Calculated properties

Crystal  Space group  Case  Method  Remark  Result  expt.
Al3 Ir1 Ta2  P63/mmc  -  PBEsol  -  atomic volume 15.1 Å³ per atom  -
Au1 Cl3  P21/c  +2.25% biaxial strain in the (001) plane  r²SCAN+rVV10  -  atomic volume 26.0 Å³ per atom  unstrained Au1 Cl3 (P21/c): volume = 26.81 Å³/atom (diffraction)
N2 Ti1 Zr1  C2/m  -  r2SCAN  -  mass density 6.393 g/cm^3; mean nearest-neighbour distance 2.169 Å; length of lattice vector a 13.68 Å; cell length b 3.131 Å; c-axis lattice parameter 6.248 Å; interaxial angle β in the conventional cell 103.3 degrees  -
UAuSb2  P4/nmm  +2% biaxial strain in the (001) plane  r²SCAN+SOC  -  net magnetic moment μ 0.00 μ_B/atom  unstrained UAuSb2 (P4/nmm): saturation moment per atom = 0.2 μB (1.9 K, spontaneous magnetization)
Ag2 Ca1 S2  P-3m1  at 5 GPa  HSE03  -  strong-absorption onset (α = 10 μm⁻¹) 3.612 eV; R at 589 nm 22.06 %; index of refraction at 589 nm 2.758; optical extinction coefficient at a wavelength of 589 nm 0.182; index of refraction at 193 nm 2.321; optical extinction coefficient at a wavelength of 193 nm 1.855  -
Ca1 Hg4 Sr5  P4/mmm  -  PBEsol  -  mean density of states in a window of roughly ±0.2 eV centred on E_F 0.732 states/eV per atom  -
cubic Laves phase LaAl2  -  -  PBEsol  -  atomic volume 21.8 Å³ per atom  -
Hg1 Sn2 Sr1  Cmcm  -  LDA  doubtful: it includes the strain energy of another functional's geometry  formation enthalpy -0.44 eV per atom  -
Sr2RuFeO6  C2/m  -1% uniaxial strain along [100]  HSE06  -  σ (uniaxial, tension positive) -2.532 GPa  -
C1 F2 O1 S1  P21/c  -  HSE06+BSE  -  E_b (lowest direct exciton) 3.637 eV  -
Ge3C2  I-4m2  at 4 GPa  vdW-DF-C09  -  mean density of states in a window of roughly ±0.2 eV centred on E_F 0.306 states/eV per atom  -
Ga3Se2S  P3m1  at 3 GPa  r²SCAN+D3(BJ)  -  atomic volume 21.8 Å³ per atom  -
Ni2 Pd1 Pt2 Ru1  P4/mmm  +2% biaxial strain in the (001) plane, other dimensions held  WC  -  calculated bandgap 0.00 eV  -
Nb1 O3 Pb1  Pm-3m  -  HSE06  -  mean density of states in a window of roughly ±0.2 eV centred on E_F 0.306 states/eV per atom  -
Al2 As5 B1 Ga2  P1  P1 order with 63% unlike pairs  HSE06  -  calculated bandgap 1.48 eV  -
PtNi3  I4/mmm  -  PET-OMat-S (machine-learned potential)  -  G_Hill 86.30 GPa; E_Hill 227.3 GPa; single-crystal elastic constant C11 279.9 GPa; single-crystal elastic constant C12 171.9 GPa; single-crystal elastic constant C13 168.8 GPa; single-crystal elastic constant C33 285.1 GPa  -
Ag9 Cu3 Sn4  Pm  -3% biaxial strain in the (010) plane  PBEsol  -  mean density of states in a window of roughly ±0.4 eV centred on E_F 0.252 states/eV per atom; mean biaxial stress (tension positive) -4.945 GPa  -
Li7Mg5Ni4Ag2  Cm  +0.5% biaxial strain in the (001) plane  PET-OMAD-S (machine-learned potential)  -  atomic volume 14.9 Å³ per atom  -
Ag4 In1 Sb1 Sn2  I4/mmm  -  GAM  -  atomic volume 27.5 Å³ per atom  -
Sr4ZnCdO6  C2/m  at 2 GPa  PBEsol  -  calculated bandgap 0.89 eV  -
Ge4 S5 Sn1  Immm  -  r2SCAN  -  formation enthalpy -0.18 eV per atom  -
cubic perovskite BaNbO3  Pm-3m  +2% biaxial strain in the (110) plane, other dimensions held  LDA  -  mean density of states in a window of roughly ±0.2 eV centred on E_F 0.262 states/eV per atom  -
MnSeTe  P3m1  -  TASK  -  net magnetic moment μ 1.03 μ_B/atom  -
Hf2FeCd  P4/mmm  -  LDA  -  mean density of states in a window of roughly ±0.2 eV centred on E_F 0.988 states/eV per atom; Fermi velocity averaged over the Fermi surface 2.894 10⁵ m/s  -